Experiment gives I6Pb5S2 (C2/m) a = 14.338, b = 4.437, c = 14.552 Å (single crystal, single-crystal X-ray diffraction, on the paper's own axes). When I<sub>6</sub>Pb<sub>5</sub>S<sub>2</sub> [C2/m, monoclinic] is calculated with revPBE+D3, the lattice constant a is 14.177 Å, the b-axis lattice constant is 4.429 Å, the c is 14.525 Å and the β angle is 97.81 °.